Calculated properties

Calculations on MgGeO3 ilmenite with DD-RSH-CAM yield a theoretical maximum bandgap in the neighbourhood of the Fermi energy of 7.961 eV and a theoretical energy separation between the highest filled and lowest empty states of 7.961 eV. When MgGeO3 (Pbca) is measured, the optical gap is 5.68 eV (polycrystal, 295 K, diffuse reflectance). Calculations on boron on the silicon site in monoclinic La2SiO5 (1 in 4) with r²SCAN+D3(BJ)-ATM yield a theoretical maximum bandgap in the neighbourhood of the Fermi energy of 4.056 eV and a theoretical energy separation between the highest filled and lowest empty states of 0.965 eV. Experiment gives La2SiO5 (P21/c) an optical gap of 4.94 eV (undoped, indirect-allowed Tauc plot, diffuse reflectance). Calculations on a neutral lead-site vacancy in rhombohedral K4PbF6 (space group #167) (44-atom cell) with DFT (PBEsol) yield a theoretical maximum bandgap in the neighbourhood of the Fermi energy of 3.658 eV and a theoretical energy separation between the highest filled and lowest empty states of 0.943 eV. With r2SCAN meta-GGA, we obtain for silicon on the oxygen site (4-fold site) in tetragonal Zr3GeO8 (space group #121) (1 in 16) a theoretical maximum bandgap in the neighbourhood of the Fermi energy of 1.175 eV and a theoretical energy separation between the highest filled and lowest empty states of 1.175 eV. Calculations on a neutral iodine-on-tellurium antisite in tetragonal K2TeBr4I2 (space group #87) (36-atom cell) with DFT (PBEsol) (remark: doubtful) yield a theoretical maximum bandgap in the neighbourhood of the Fermi energy of 0.482 eV. Calculations on a neutral As vacancy (site 4 of 5) in As5Te7I (space group P1) (26-atom cell) with r²SCAN+D3(BJ) yield a theoretical maximum bandgap in the neighbourhood of the Fermi energy of 0.291 eV and a theoretical energy separation between the highest filled and lowest empty states of 0.000 eV. With HISS, we obtain for selenium on the sulfur site (4-fold site) in triclinic MgS2O7 (space group #2) (1 in 8) a theoretical maximum bandgap in the neighbourhood of the Fermi energy of 7.938 eV and a theoretical energy separation between the highest filled and lowest empty states of 7.938 eV. Calculations on monoclinic Al5As3Se3 (space group #6) with WC yield a theoretical maximum bandgap in the neighbourhood of the Fermi energy of 1.224 eV and a theoretical energy separation between the highest filled and lowest empty states of 1.224 eV. Calculations on a neutral gallium-site vacancy (site 1 of 3) in rhombohedral InGa3AlN5 (space group #160) (40-atom cell) with HSE06 hybrid DFT yield a theoretical maximum bandgap in the neighbourhood of the Fermi energy of 1.282 eV, a theoretical energy separation between the highest filled and lowest empty states of 1.282 eV, a total spin moment per cell of 3 μB and a highest spin moment of any atom of 0.679 μB. With DD-RSH-CAM, we obtain for lead on the gallium site in rhombohedral perovskite LaGaO3 (1 in 8) a theoretical maximum bandgap in the neighbourhood of the Fermi energy of 2.806 eV, a theoretical energy separation between the highest filled and lowest empty states of 1.772 eV, a total spin moment per cell of 1 μB and a highest spin moment of any atom of 0.229 μB. Measurements on undoped LaGaO3 (orthorhombic perovskite, Pnma) find a band gap of 4.4 eV. Calculations on copper on the lead site in galena (PbS) (space group #225) (12.5% Cu) with r²SCAN+rVV10 yield a theoretical maximum bandgap in the neighbourhood of the Fermi energy of 0.468 eV and a theoretical energy separation between the highest filled and lowest empty states of 0.000 eV. Experimentally, undoped PbS (cubic, Fm-3m) has a band gap of 0.41 eV (298 K). Calculations on S substituting for Se (5-fold site) in La4MnOSe6 (space group P63mc) (1 in 12) with HSE06 hybrid DFT yield a theoretical maximum bandgap in the neighbourhood of the Fermi energy of 2.583 eV, a theoretical energy separation between the highest filled and lowest empty states of 2.583 eV, a total spin moment per cell of 10 μB and a highest spin moment of any atom of 4.453 μB. With DD-r²SCANH, we obtain for orthorhombic PbCd3Se3Te (space group #25) a theoretical maximum bandgap in the neighbourhood of the Fermi energy of 2.338 eV and a theoretical energy separation between the highest filled and lowest empty states of 2.338 eV. Calculations on iodine on the chlorine site (12-fold site) in hexagonal Ba2SrCl6 (space group #189) (1 in 36) with AM05 yield a theoretical maximum bandgap in the neighbourhood of the Fermi energy of 4.077 eV and a theoretical energy separation between the highest filled and lowest empty states of 4.077 eV. With HSE06 hybrid DFT, we obtain for gallium on the molybdenum site (site 2 of 2) in monoclinic Zn3Mo2O9 (space group #11) (1 in 4) a theoretical maximum bandgap in the neighbourhood of the Fermi energy of 2.414 eV, a theoretical energy separation between the highest filled and lowest empty states of 0.682 eV, a total spin moment per cell of 3 μB and a highest spin moment of any atom of 0.751 μB. Calculations on Sr substituting for Ba in Ba2LaRuO6 (space group P-1) (1 in 6) with HSE06 hybrid DFT (remark: not the ground state) yield a theoretical maximum bandgap in the neighbourhood of the Fermi energy of 2.248 eV, a theoretical energy separation between the highest filled and lowest empty states of 2.248 eV, a total spin moment per cell of 9 μB and a highest spin moment of any atom of 1.908 μB.